First-principles data

crystal	space group	case	theory	remark	result	lab value
trigonal ordered PbSe0.8Te0.2	P3m1, #156	-	PBEsol	-	formation energy -0.36 eV/atom	-
monoclinic Sc3Se2Si	C2/m, #12	C2/m order	PBEsol	-	calculated band gap 0.00 eV	-
LiMnIrO6	P312	-	vdW-DF2	doubtful	density of states within about 0.4 eV of the Fermi level 0.549 states/eV per atom; spin polarisation near the Fermi level -4.03 %; largest spin moment on one atom 2.318 μB	-
tetragonal Fe2MnPd5Pt2	P4mm, #99	-2.4% biaxial strain in the (001) plane, other dimensions held	PBEsol	-	density of states within about 0.2 eV of the Fermi level 1.019 states/eV per atom; spin polarisation near the Fermi level -17.85 %; largest spin moment on one atom 3.563 μB; mean in-plane stress, positive in tension -12.23 GPa	-
trigonal AsB5InSb5	P3m1, #156	-	SevenNet-l3i5 (machine-learned potential)	-	shear modulus (Hill average) 36.56 GPa; Young's modulus (Hill average) 91.78 GPa; elastic constant C11 113.9 GPa; elastic constant C12 25.68 GPa; elastic constant C13 39.83 GPa; elastic constant C33 127.3 GPa	-
monoclinic At2Mn	C2/m, #12	-	optB86b-vdW	-	largest spin moment on one atom 4.282 μB	-
triclinic C12H12N2Te2	P-1, #2	+3% uniaxial strain along [001]	rVV10	-	volume 11.4 Å³/atom	unstrained C12H12N2Te2 (P-1): volume 11.63 Å³/atom (93 K, diffraction)
orthorhombic B4Cu2Mo	Immm, #71	+2.25% uniaxial strain along [010]	rMS-RPBEl	-	density of states within about 0.2 eV of the Fermi level 0.552 states/eV per atom	-
C6H14N4O6	P21/c	+3% biaxial strain in the (100) plane	r²SCAN+D3(BJ)	-	volume 8.6 Å³/atom	unstrained C6H14N4O6 (P21/c): volume 9.46 Å³/atom (300 K, diffraction)
orthorhombic BaCaCdSb2	Cmc2_1, #36	+3% uniaxial strain along [100]	r2SCAN	-	energy relative to the unstrained cell 5.910 meV/atom; uniaxial stress, positive in tension 1.889 GPa	-
monoclinic BiSe3Te	P2_1/m, #11	-	LDA	doubtful: it includes the strain energy of another functional's geometry	formation energy -0.05 eV/atom	-
Ag2NiGeSe4	I-4	no spin	PBEsol	-	lattice constant a 5.757 Å; lattice constant c 11.08 Å; density 5.997 g/cm³; mean distance to the nearest neighbour 2.374 Å	-
rhombohedral CuInO6Si2	R3, #146	-	MACE-MPA-0 (machine-learned potential)	-	volume 10.2 Å³/atom	-
tetragonal Cu2GeMgSe4	I-4, #82	-	PET-OMAD-S (machine-learned potential)	-	formation energy -0.46 eV/atom	-
L21 Co2FeIn	-	-	PBEsol	-	formation energy 0.07 eV/atom	-
L12 TiNi3	Pm-3m	-	HSE12s	-	calculated band gap 0.00 eV	-
tetragonal lithium barium orthosilicate	I-42m, #121	+1% biaxial strain in the (100) plane	B3PW91	-	calculated band gap 6.66 eV	-
orthorhombic AlInPSb	Pmmm, #47	-	PBEsol	-	density of states within about 0.2 eV of the Fermi level 0.500 states/eV per atom	-
monoclinic C5Nb2Ta2	Cm, #8	-1.2% biaxial strain in the (001) plane	PBEsol	-	volume 11.6 Å³/atom	-
trigonal CrCsH6MgRb	P3m1, #156	spins ferromagnetic	HSE06	-	magnetic moment 0.20 μB/atom	-
Ti3Pd2PtIn3	P-62m	+1.2% uniaxial strain along [0001]	HISS	-	calculated band gap 0.00 eV	-
Ba2CN2Cl2	C2/m	-	HLE17	-	calculated smallest direct gap 5.111 eV	-
monoclinic FeNbO4	P2/c	-1% biaxial strain in the (001) plane	MACE-MPA-0 (machine-learned potential)	-	energy relative to the unstrained cell 2.005 meV/atom; mean in-plane stress, positive in tension -2.880 GPa	-
tetragonal B4InN5	I-4, #82	-	PBEsol	-	density 5.189 g/cm³; mean distance to the nearest neighbour 1.624 Å; lattice constant a 6.084 Å; lattice constant c 3.944 Å; mean distance from the In site to its 4 nearest neighbours 2.026 Å	-